First-principles data

Crystal	Space group	Theory	Result	measured
ZnSnF4	P-1	r2SCAN+rVV10	shear elastic modulus 30 GPa; elastic modulus 74 GPa	-
Zr3Pd4Ge4	Immm	GGA-PBEsol	magnetization M 0.00 μB per atom	-
chalcopyrite LiInTe2	I-42d	HSE06	mean atomic volume 33.1 Å3/atom	-
hexagonal ZrO	-	r²SCAN	mean atomic volume 12.9 Å3/atom	ZrO (Fm-3m): volume = 12.33 Å³/atom (diffraction)